DFT results

Calculations on beta-Ga$_{2}$O$_{3}$ (+2% biaxial strain in (100), no Poisson relaxation) with PBEsol yield a theoretical smallest direct gap of 1.945 eV. Measurements on unstrained Ga2O3 (β, C2/m) find a smallest direct gap of 4.9 eV (ARPES).

With GFN1-xTB (tight binding), we obtain for CSi$_{6}$ in R3m (uniaxial strain ε = -2.25% along [11$\bar{2}$0]) a density of states within about 0.4 eV of the Fermi level of 0.097 states/eV per atom, an energy relative to the unstrained cell of -5.003 meV/atom and a uniaxial stress, positive in tension of 1.107 GPa.

With PET-MAD-S 1.6 (machine-learned potential), we obtain for Ba$_{2}$BiNbO$_{6}$ in P4/mmm (at p = 3 GPa) a volume of 15 Å³ per atom.

With MS2, we obtain for YScGaN3 in C2/m (on the lattice of YScAlN3) a mean electron mass of 0.35 electron masses.

With PBEsol, we obtain for AlO$_{3}$Sc in R3c a volume of 10 Å³ per atom. Experiment gives AlO3Sc (Pnma) a volume of 9.30 Å³/atom (diffraction).

With PBEsol, we obtain for SiTiV in R3m (at p = 12 GPa) a change in volume of -7.263 %.

Calculations on Co2Si in Fm-3m (spins ferromagnetic) with LDA yield a net moment of 0.2 μB per atom.

Calculations on AlGaNP in P3m1 (+1.6% biaxial strain in (0001), no Poisson relaxation) with SevenNet-l3i5 (machine-learned potential) yield an energy relative to the unstrained cell of 4.584 meV/atom and a mean in-plane stress, positive in tension of 2.920 GPa.

With PBE, we obtain for sulvanite-type Cu$_{3}$TaTe$_{4}$ a volume of 27 Å³ per atom.

Calculations on SrCo2Ga9 in P6/mmm with PBE yield a volume of 18 Å³ per atom.

Calculations on FeGd$_{2}$MnSi$_{2}$ in P$\bar{4}$m2 with SevenNet-l3i5 (machine-learned potential) yield a bulk modulus of 98 GPa.

Calculations on Al$_{2}$BN$_{4}$Sc in P3m1 with PET-MAD-S 1.6 (machine-learned potential) yield a volume of 10 Å³ per atom.

With PBEsol, we obtain for ordered Sr$_{0.5}$Ca$_{0.5}$GaHF$_{4}$ in I4/mmm a lattice constant a of 7.494 Å, a lattice constant c of 6.614 Å, a density of 3.765 g/cm³, a mean distance to the nearest neighbour of 1.926 Å, a shortest distance from F to its first shell of neighbours of 1.929 Å and a longest distance from F to its first shell of neighbours of 1.929 Å.

Calculations on 18R-SZn in R3m with LAK (remark: doubtful: it includes the strain energy of another functional's geometry) yield an energy of formation of -1.1 eV per atom. Measurements on SZn (sphalerite, F-43m) find a formation enthalpy of -205.98 kJ/mol (298.15 K).

Calculations on Hf$_{2}$N$_{6}$TaZr$_{3}$ in P3m1 with LDA yield a density of states within about 0.4 eV of the Fermi level of 0.293 states/eV per atom.

With PBEsol, we obtain for AgCuSn in I4mm (at p = 4 GPa) a volume of 17 Å³ per atom.

With revPBE, we obtain for HfMg$_{4}$N$_{4}$ in P$\bar{4}$3m a hole mass (harmonic mean over directions) of 1.242 m_e.

Calculations on Ga$_{2}$InN$_{3}$ in I$\bar{4}$m2 (uniaxial strain ε = +2% along [001]) with PBE+D3(BJ) yield a mean electron mass of 0.07 electron masses.

Calculations on Ba3Zr2SnO9 in P4/mmm with HSE06 yield a theoretical band gap of 3.8 eV.

Calculations on O$_{3}$SiZn in Pnma with r²SCAN (remark: doubtful: it includes the strain energy of another functional's geometry) yield an energy relative to the Cm structure of -80.55 meV/atom.

Calculations on AlB$_{2}$P$_{3}$ in P3m1 (uniaxial strain ε = -0.5% along [0001]) with PET-OMAD-S (machine-learned potential) yield a volume of 14 Å³ per atom.

With LDA, we obtain for ordered Ba$_{0.5}$Ca$_{0.5}$SnO$_{3}$ in P4/mmm (under biaxial strain of -2.4% in the (001) plane) a mean in-plane stress, positive in tension of -10.24 GPa.

Calculations on GeSiO4 in Cmmm (+1% uniaxial strain along [010]) with revPBE (remark: doubtful: it includes the strain energy of another functional's geometry) yield an energy relative to the unstrained cell of -3.335 meV/atom.

Calculations on DyNbS4 in I-4m2 (at 3 GPa) with PBEsol yield a spin polarisation near the Fermi level of -92.55 % and a largest spin moment on one atom of 4.794 μB.

Calculations on Pb2SSe in R-3m with SevenNet-0 (machine-learned potential) yield a volume of 29 Å³ per atom.

Calculations on HfZr2NbO8 in Pmm2 with PBE yield an energy of formation of -3.2 eV per atom.

With PBE+U, we obtain for CrO$_{3}$Sb in R3c a lattice constant a of 5.613 Å and a lattice constant c of 14.14 Å.

Calculations on O$_{2}$PbSn in P4mm (uniaxial strain ε = +1.5% along [110]) with LDA yield a theoretical smallest direct gap of 1.803 eV.

Calculations on AlCuPt$_{2}$ in I$\bar{4}$m2 with EAM (force field) yield a lowest optical phonon at the zone centre (negative if imaginary) of 117.3 cm⁻¹.

With GFN1-xTB (tight binding), we obtain for ordered In$_{0.1}$Ga$_{0.1}$Al$_{0.8}$P in Cm a volume of 22 Å³ per atom.

With PBEsol, we obtain for MgCd2CoO4 in Cm a net moment of 0.0 μB per atom.

With HSEsol, we obtain for In3AlAs4 in Cm (Cm order with 46% unlike pairs) (remark: doubtful: it includes the strain energy of another functional's geometry) an energy relative to the Cm order with 42% unlike pairs of -3.522 meV/atom.